DFT results

r²SCAN+D3(BJ) predicts that cubic cadmium peroxide (remark: without LO-TO splitting) has a highest optical phonon frequency at Γ of 879 cm⁻¹.

PET-OMat-S (machine-learned potential) predicts that SrO (P63/mmc) has a total energy with respect to the NaCl-type structure of 51.95 meV/atom.

r²SCAN predicts that ScK2CsP2O8 (P-3m1, trigonal) (+2.4% strain along [11-20], no Poisson relaxation) has an εs of 10.2.

SevenNet-l3i5 (machine-learned potential) predicts that Ta3Te (Pm-3n, cubic) has a bulk modulus K of 186 GPa.

r²SCAN predicts that WNbTiN3 (P-6, hexagonal) has an enthalpy of formation of -1.24 eV atom⁻¹.

r²SCAN gives GaCu4Hf (F-43m, cubic) a mass density of 10.25 g/cm3, a mean NN distance of 2.571 Å, a unit cell dimension a of 6.879 Å and a ⟨dNN⟩ (Ga site, 16-fold coordination) of 2.883 Å.

HISS gives ScPt2Ga (I-4m2) a V/N of 15.8 Å³ per atom.

GGA-PBEsol predicts that Rb3CsTe2 (P-4m2, tetragonal) has an εs of 6.1.

r²SCAN predicts that Sc3GeTe2 (Immm, orthorhombic) has a mass density of 5.316 g/cm3, a mean NN distance of 2.789 Å, a unit cell dimension a of 4.058 Å, a b-axis length of 5.734 Å, a unit-cell edge length c of 12.42 Å and a ⟨dNN⟩ (Ge site, 6-fold coordination) of 2.753 Å.

HSE predicts that ZrRhNiCu (Pmmm) has a V/N of 14.0 Å³ per atom.

TASK gives Sr4Sb2O (I4mm, tetragonal) a CBM effective mass of 0.26 m_e.

As measured, SnS2 (4-layer polytype, P63mc) at ambient pressure has a band gap of 2.22 eV (optical absorption). DD-RSH-CAM predicts that 4H-SnS2 (P63mc) (at 4 GPa) has a calculated energy gap of 1.91 eV.